DFT (r2SCAN) run on La3Cu2Si3 (space group Cmcm) finished: incompressibility = 74 GPa
DFT (r2SCAN) run on Cr2Mn21C6 (space group P1) finished: incompressibility = 127 GPa
DFT (r2SCAN) run on VFeZn2 (space group I4/mmm) finished: incompressibility = 116 GPa
DFT (r2SCAN) run on ErCrB4 (space group Pbam) finished: incompressibility = 211 GPa
DFT (r2SCAN) run on titanium tin carbide MAX phase finished: incompressibility = 146 GPa; vs expt.: bulk modulus = 152 GPa (211 MAX phase, hexagonal, powder, 300 K, high-pressure synchrotron XRD in DAC)
r2SCAN+U run on cubic cesium manganese fluoride finished: incompressibility = 68 GPa
DFT (r2SCAN) run on NbCo4Ga3 (space group R-3m) finished: incompressibility = 185 GPa
r2SCAN+rVV10 run on ZrGeSeS3 (space group Cmc2_1) finished: incompressibility = 32 GPa
DFT (r2SCAN) run on GaP3O9 (gallium metaphosphate) (space group Cc) finished: incompressibility = 70 GPa
r2SCAN+rVV10 run on Y4SiPTe2 (space group P2/m) finished: incompressibility = 73 GPa
r2SCAN+rVV10 run on C5H4CaN2O5 (space group P2_1/c) finished: incompressibility = 46 GPa
DFT (r2SCAN) run on SrAu3Si (space group P4/nmm) finished: incompressibility = 88 GPa
DFT (r2SCAN) run on AgPdO(AsO4) (space group C2/c) finished: incompressibility = 109 GPa
r2SCAN+U run on Ba3Fe2O7 (space group I4/mmm) finished: incompressibility = 115 GPa
r2SCAN+U run on Cu2FeF6 (space group P2_1/c) finished: incompressibility = 53 GPa
DFT (r2SCAN) run on ErIrSi (space group Pnma) finished: incompressibility = 162 GPa
DFT (r2SCAN) run on Y4IrSi3 (space group Pmm2) finished: incompressibility = 95 GPa
DFT (r2SCAN) run on NiPdAl (space group P4/nmm) finished: incompressibility = 169 GPa
DFT (r2SCAN) run on CuAgGa (space group C2/m) finished: incompressibility = 107 GPa
DFT (r2SCAN) run on Hf2In2C (space group R-3m) finished: incompressibility = 111 GPa
DFT (r2SCAN) run on La2SbO5F (space group P2_1/c) finished: incompressibility = 145 GPa
r2SCAN+rVV10 run on C8H16N2O2 (space group P2_1/c) finished: incompressibility = 12 GPa
DFT (r2SCAN) run on SrPt2B (space group P6_222) finished: incompressibility = 123 GPa
DFT (r2SCAN) run on Ti4V3Mo4 (space group C2/m) finished: incompressibility = 158 GPa